DFT results

1. InTeF in P1̄: PET-MAD-S 1.6+D3(BJ) (machine-learned potential) bulk modulus 19 GPa
2. Mn₄Pd₈MgZnBi₂ in C2/m: HSE06 hybrid DFT theoretical band gap 0.00 eV
3. MgSnZnSe₃ in P3m1: DFT (PBEsol) density of states within about 0.2 eV of the Fermi level 0.063 states/eV per atom
4. ScNi4Li in F-43m, on the lattice of ScNi4Cu: PBEsol+SOC density of states within about 0.2 eV of the Fermi level 0.876 states/eV per atom
5. BaLa₂Co in R3̄m: DFT (PBEsol) formation energy -0.03 eV per atom
6. ZrS₃ in Cmcm, at 4.5 GPa: optB86b-vdW (remark: doubtful) hole mass (harmonic mean over directions) 1.405 m_e [expt.: ZrS3 (P21/m) at ambient pressure: hole mass 0.49 m_e (along a, nano-ARPES)]
7. Al3N2As in I-4m2, +0.75% biaxial strain in the (001) plane: DFT (PBEsol) density of states within about 0.2 eV of the Fermi level 0.080 states/eV per atom, energy relative to the unstrained cell 0.160 meV/atom, mean in-plane stress, positive in tension 0.437 GPa
8. Sc2Si4O11 in P-1, -1.6% uniaxial strain along [100]: DSH theoretical band gap 8.38 eV